First-principles data

compound & symmetry & case & method & ΔH_f [eV per atom] & measured \\
\hline
Bi2O2Se & #62 & - & r2SCAN+D4 & -1.01 & Bi2O2Se (I4/mmm): formation enthalpy = -438 kJ/mol (give or take 0.035, at 298 K, from decomposition pressures) \\
InAl4P5 & C2 & - & r2SCANh & -0.69 & - \\
LiYS2 & I41/amd & - & r2SCANh & -2.15 & - \\
Ca3Fe2O5Cl2 & #42 & - & DFT-r2SCAN & -2.49 & - \\
KAg3BaS3 & #188 & - & r2SCAN+rVV10 & -0.94 & - \\
Mg2Al2Se3S2 & #164 & - & r2SCAN+rVV10 & -1.32 & - \\
GdAc2O4Cl & #123 & - & r2SCAN+rVV10 & -3.53 & - \\
Al3CrO6 & R3 & - & r2SCANh & -3.12 & - \\
LiCd2AlS4 & #6 & - & HSEsol & -1.04 & - \\
BaDy2PdO5 & #127 & - & DFT-HSE06 & -2.81 & - \\
CoVO3 & #9 & - & r2SCAN+U & -1.96 & - \\
Sr2FeSbO6 & P21/m & - & r2SCAN+U & -2.44 & - \\
BaAu2 & Fd-3m & - & DFT-PBE & -0.54 & - \\
Zn4FeGaO7 & #156 & - & r2SCAN+U & -1.75 & - \\
VO & #166 & - & r2SCAN+U & -2.10 & VO (face-centred cubic, Fm-3m): formation enthalpy = -431.8 kJ/mol (298 K) \\
Pb2Al2Sb2Te3 & #166 & - & r2SCAN+rVV10 & -0.31 & - \\
LiAlV4O6 & C2 & - & r2SCAN+U & -2.40 & - \\
marcasite FeTe2 & - & no spin & DFT-r2SCAN & -0.07 & FeTe2 (ε, Pnnm): formation enthalpy = -17.3 kcal/mol, or -0.25 eV/atom (298 K) \\
Rb2LiYF6 & Fm-3m & - & DFT-r2SCAN & -3.61 & - \\
Cs2HgPdF6 & #139 & - & DFT-r2SCAN & -2.16 & - \\
MnRh2N & #139 & - & DFT-PBE & -0.02 & - \\
Zr2Fe3Ga & R-3m & - & DFT-PBE & -0.37 & - \\
CaMgAsH & #129 & - & r2SCAN+rVV10 & -0.91 & - \\
RbYbLuF6 & #107 & - & DFT-r2SCAN & -3.90 & - \\
ordered PtBr0.5Cl1.5 & #4 & - & r2SCAN+rVV10 & -0.48 & - \\
Ca2Lu2O5 & #12 & - & DFT-r2SCAN & -3.52 & - \\
CaZrCoSi & Pmc21 & - & DFT-r2SCAN & -0.44 & - \\
Fr2TeAt6 & #164 & - & r2SCAN+rVV10 & -0.73 & - \\
CaMn4Au3O12 & #204 & - & r2SCAN+U & -1.53 & - \\
CsAu3O2 & #164 & - & DFT-r2SCAN & -0.46 & - \\
Y2Ir3Ge5 & #72 & - & DFT-r2SCAN & -0.78 & - \\
Yb2In & #62 & - & DFT-r2SCAN & -0.49 & - \\